{"compound": "PbMoF6", "space_group": "P312", "system": "-3% uniaxial strain along [0001]", "method": "r2SCAN", "cell volume per atom [Å^3/atom]": 17.1}
{"compound": "BaSrPb", "space_group": "P4/nmm", "system": "on the lattice of BaCaPb", "method": "PET-OMat-S (machine-learned potential)", "Voigt–Reuss–Hill shear modulus [GPa]": 13.65, "VRH-averaged elastic modulus E [GPa]": 35.29, "c11 [GPa]": 47.83, "c12 [GPa]": 13.67, "c13 [GPa]": 20.23, "c33 [GPa]": 53.77}
{"compound": "Pt10PbGe", "space_group": "Pmmm", "system": "on the lattice of Pt10SnPb", "method": "PBEsol", "average DOS within approximately ±0.4 eV of the Fermi level [states/eV per atom]": 0.853, "Voigt–Reuss–Hill shear modulus [GPa]": 40.25, "VRH-averaged elastic modulus E [GPa]": 113.4, "νH": 0.409, "vL (polycrystal) [km s⁻¹]": 3.676, "vt (polycrystal) [km s⁻¹]": 1.443}
{"compound": "TlH2N", "space_group": "P21/m", "method": "HSE06", "calculated band-gap energy [eV]": 1.36}
{"compound": "Ni₇Zn", "space_group": "Fm-3m", "method": "PBEsol", "remark": "doubtful", "net magnetic moment μ [μ_B/atom]": 0.38}
{"compound": "C₁₄H₈CuN₆O₂", "space_group": "P-1", "system": "at 3 GPa", "method": "r²SCAN+D3(BJ)", "cell volume per atom [Å^3/atom]": 9.0, "experiment": "C14H8CuN6O2 (P-1) at ambient pressure: volume = 10.46 Å³/atom (100 K, diffraction)"}
{"compound": "SrV2O5", "space_group": "Pmmn", "method": "HSE06", "maximum atom-resolved spin moment [μB]": 0.774}
{"compound": "LuPd3", "space_group": "Pm-3m", "method": "r2SCAN", "average DOS within approximately ±0.2 eV of the Fermi level [states/eV per atom]": 0.542, "mean Fermi speed [10⁵ m/s]": 4.412, "Voigt–Reuss–Hill shear modulus [GPa]": 61.66, "VRH-averaged elastic modulus E [GPa]": 162.6, "c11 [GPa]": 203.0, "c12 [GPa]": 122.5}